Calculated properties

Ca2TeF2 (P-3m1), -1% biaxial strain in the (11-20) plane / vdW-DF2 / volume: 22.0 A^3/atom
In4B2N3As3 (P3m1) / MACE-MPA-0 (machine-learned potential) (remark: doubtful: it relaxed to a cell whose proportions differ from the given one's by over 8%) / volume: 18.6 A^3/atom
LiZrIrSi (F-43m) / MACE-MPA-0+D3(BJ) (machine-learned potential) / volume: 14.4 A^3/atom
rhombohedral SnHg2Zn2Se5 (#160) / DFT-PBEsol / volume: 27.3 A^3/atom
tetragonal Ta4AlPb (#97) / PET-OMAD-S (machine-learned potential) / volume: 18.5 A^3/atom
orthorhombic Cr3Ir13 (#38) / DFT-PBEsol (remark: doubtful) / volume: 13.6 A^3/atom
CoPtPdSi3 (P4mm) / PET-OMat-S (machine-learned potential) / volume: 13.2 A^3/atom
cubic HfPd7 (#225), at a pressure of 6 GPa / GFN1-xTB (tight binding) / volume: 16.1 A^3/atom
cubic Nb15In (#221) / DFT-PBEsol / volume: 17.7 A^3/atom
trigonal Mg6Pt2Ag (#164) / SCAN+rVV10 / volume: 17.1 A^3/atom
trigonal Ag2CuBi3 (#156) / DFT-PBEsol / volume: 23.3 A^3/atom
orthorhombic SnSi2O6 (#21), P2 ordered phase, 33% dissimilar pairs / rigid-ion Morse (force field) / volume: 16.5 A^3/atom
tetragonal Zr3Ga2 (#127) / DFT-PBEsol / volume: 19.3 A^3/atom; vs expt.: volume = 19.94 Å³/atom (diffraction)
Ta2Re2S6TeSe (Cm) / DFT (r2SCAN) / volume: 21.4 A^3/atom
tetragonal LaCu4Sn2 (#140) / vdW-DF3-opt1 / volume: 17.9 A^3/atom
KLi2LaBi2 (P-3m1) / DFT (r2SCAN) / volume: 30.7 A^3/atom
trigonal CdAl2GeO6 (#164) / rev-vdW-DF2 / volume: 11.3 A^3/atom
B2 NiZn / PET-OMat-S (machine-learned potential) / volume: 12.0 A^3/atom; vs expt.: volume = 12.30 Å³/atom (diffraction)
tetragonal Fe2Co4AlZn (#129) / DFT (r2SCAN) / volume: 11.3 A^3/atom
ScTiRuIn (P4mm) / DFT-PBEsol / volume: 17.5 A^3/atom
tetragonal Sc5Ag4Zn (#123) / hybrid DFT (HSE06) / volume: 20.0 A^3/atom
trigonal Hg3SSe2 (#156), uniaxially strained by +1% along [0001] / DFT (r2SCAN) / volume: 28.6 A^3/atom
orthorhombic LiTlO (#59) / rVV10 / volume: 17.0 A^3/atom
CoCu5 (P2/m) / DFT-PBEsol / volume: 11.1 A^3/atom